First-principles data

At the vdW-DF3-opt1 level, D019 Ni3Sn ((0001) in-plane biaxial strain of +0.8%) shows a calculated VBM–CBM gap of 0.00 eV. Experiment gives unstrained Ni3Sn (P63/mmc) a band gap of 0 eV (a metal, no gap).
At the PET-OMat-S (machine-learned potential) level, AgAuZnSiTe4 (I-4) shows a modulus of rigidity (Hill average) of 17.37 GPa, a Hill Young's modulus E_H of 45.95 GPa, a maximum zone-centre phonon frequency ω_max of the modelled cell of 311.9 cm⁻¹, a ΔE_mix vs. I-42m Au2ZnSiTe4 and I-42m Ag2ZnSiTe4 of 1.308 meV per atom, a Poisson's ratio (Voigt–Reuss–Hill average) of 0.323 and a polycrystalline longitudinal sound velocity of 3.281 km/s.
According to LDA, half-Heusler YPdSb (F-43m) has an enthalpy of formation of -1.18 eV atom⁻¹.
According to PBEsol, K3NaN4Br2 (Cm) has a cell volume per atom of 23.2 Å^3/atom.
At the SCAN level, Zn2SSe (P-4m2) shows a cell volume per atom of 20.9 Å^3/atom.
At the rVV10 level, IrSF (P3m1) shows a K_0 of 63 GPa.
According to r2SCAN+rVV10, FeAsF6 (R-3) (remark: not the ground state) has a total magnetic moment per atom of 0.62 Bohr magnetons per atom.
According to PBEsol on HSE06 bands + spin-orbit coupling, PbCdSSe (P3m1) has an orientation-averaged electron mobility at 300 K of 101.4 cm²/Vs, an in-plane (basal) electron mobility at 300 K of 142.4 cm²/Vs and a c-axis component of the electron mobility tensor at 300 K of 19.45 cm²/Vs.
At the MACE-MPA-0 (machine-learned potential) level, LaCuAl2Ga (I4mm) (-3% biaxial strain in the (001) plane) shows a cell volume per atom of 18.9 Å^3/atom.
At the AM05 level, Nb2CN (P3m1) (remark: doubtful) shows an average band velocity magnitude at E_F of 3.254 10⁵ m/s.
According to r2SCAN, BeCd2ZnSe4 (R3m) has an electron band mass of 0.14 m₀.
According to sX-LDA, Sr2CaMg6Sb6 (P-31m) has a calculated VBM–CBM gap of 1.20 eV.
According to r2SCAN, Ba4PbO5 (I4) ((001) in-plane biaxial strain of +1%) has a cell volume per atom of 20.9 Å^3/atom.
At the mBJ level, Mg5CdO6 (P-6m2) (lattice parameters set to Mg5ZnO6 values) shows a strong-absorption edge at α = 10 × 10⁴ cm⁻¹ of 6.833 eV, a reflectivity R(λ = 589 nm) of 5.183 %, an index of refraction n for 589 nm light of 1.590, an extinction coefficient at 589 nm of 0.000, an index of refraction n for 193 nm light of 1.710 and an extinction coefficient at 193 nm of 0.131.
At the SevenNet-0+D3(BJ) (machine-learned potential) level, Mg2ZrTi3O10 (Cm) shows a shear sound speed (polycrystalline) of 3.941 km/s and an elastic Debye temperature θ_D of 574.4 K.
According to r2SCAN, Cr2Ni (Fd-3m) (lattice parameters set to Cr2Ir values) has an electronic density of states near the Fermi level (within about 0.2 eV) of 1.059 states/eV per atom and a max. atomic spin moment m_s of 0.000 μB.
According to PBEsol, Co2PtNiAlSi (I212121) has an enthalpy of formation of -0.23 eV atom⁻¹.
According to LDA, MnAlPb (I4mm) (remark: doubtful: it relaxed to a cell whose proportions differ from the given one's by over 8%; without LO-TO splitting) has a maximum zone-center phonon frequency (no LO-TO splitting) of 246 cm⁻¹.
According to GW (G₀W₀@r2SCAN), 1T-HfS2 (P-3m1) (at 1 GPa) has a calculated minimum vertical band gap of 2.999 eV.
According to r2SCAN+SOC, rutile-type RuO2 (+1.5% uniaxial deformation along [100], cell otherwise fixed) has an electronic density of states near the Fermi level (within about 0.2 eV) of 0.520 states/eV per atom, a strain energy E_s of 2.329 meV per atom and a uniaxial stress (+ tensile, − compressive) of 4.824 GPa.
At the HSE06 level, SrCu2O2 (I41/amd) (+0.5% biaxial strain in the (001) plane) shows a calculated VBM–CBM gap of 3.25 eV. Measurements on unstrained SrCu2O2 (I41/amd) find a band gap of 3.34 eV (polycrystal, spectroscopic ellipsometry).
At the PET-MAD-S 1.6 (machine-learned potential) level, HfPtAuCu (I-4m2) shows a K_0 of 172 GPa.
At the HSE06 level, Ca3Ga2As4 (C2/c) shows a calculated VBM–CBM gap of 1.21 eV.
According to GFN1-xTB (tight binding), In4NAs3 (P3m1) (at 3 GPa) (remark: without LO-TO splitting) has a maximum zone-center phonon frequency (no LO-TO splitting) of 440 cm⁻¹.